* Ag2 As2 V1 (space group C2/m): r²SCAN+rVV10 (remark: the magnetic order is undecided) largest atomic magnetic moment 0.32 μB, magnetic polarization J 0.01 T, magnitude of the spin polarisation P at the Fermi energy 14 %, energy change from FM to the most stable non-FM ordering 0.0 meV per magnetic atom
* SiAs4O12 (space group P21/c): r²SCAN E_f -1.39 eV/atom
* Mg5Zn2NiTe8 (space group Imm2): r²SCAN net magnetic moment μ 0.00 μ_B/atom
* Bi5 Ge2 (space group P1): r²SCAN+rVV10 net magnetic moment μ 0.00 μ_B/atom
* Co2 Cu1 Se3 (space group Cmcm): r²SCAN+rVV10 calculated bandgap 0.00 eV
* Ge1 Ta4 (space group P21/m): r²SCAN mass per unit volume 15.18 g cm⁻³, ΔE vs. competing phases 10 meV atom⁻¹, cohesive energy (E_coh) 7.40 eV/atom, density of states at the Fermi energy 0.60 per eV per atom
* Co1 Fe4 In3 O12 (space group P63/mmc): r²SCAN+U (remark: the magnetic order is undecided) net magnetic moment μ 0.00 μ_B/atom
* Ba5 Mn3 O15 Os2 (space group R-3m): r²SCAN+U mass per unit volume 7.12 g cm⁻³, ΔE vs. competing phases 14 meV atom⁻¹, density of states at the Fermi energy 0.20 per eV per atom
* willemite-II Si3N4, compare: structure: PBEsol PBEsol equilibrium volume 9.61 A^3/atom, E_form at the PBEsol level -1.135 eV/atom [lab value: Si3N4 (P63/m): volume = 10.40 Å³/atom (295 K, diffraction); Si3N4 (β, P63): formation enthalpy = -852 kJ/mol]
* B2 Fe2 Mg3 O10 Pd1 (space group Pbam): r²SCAN+U largest atomic magnetic moment 3.98 μB, magnetic polarization J 0.00 T, energy change from FM to the most stable non-FM ordering -5 meV per magnetic atom
* Be3 Mn1 Ni6 Si2 (space group P4/nmm): revTPSS (remark: the magnetic order is undecided) net magnetic moment μ 0.36 μ_B/atom
* Nb1 Ni3 O6 (space group C2): r²SCAN+U net magnetic moment μ 0.00 μ_B/atom
* Al1 Pd2 Sc1 (space group Pnma): r²SCAN net magnetic moment μ 0.00 μ_B/atom
* Al2 Se4 Zn1 (space group Cmcm): r²SCAN atomic volume 20.0 A^3/atom [lab value: Al2 Se4 Zn1 (I-4): volume = 23.58 Å³/atom (diffraction)]
* V2P (space group Pnnm): r²SCAN B_0 155 GPa
* Pt1 Sb4 Zr2 (space group P21/m): r²SCAN+rVV10 atomic volume 22.7 A^3/atom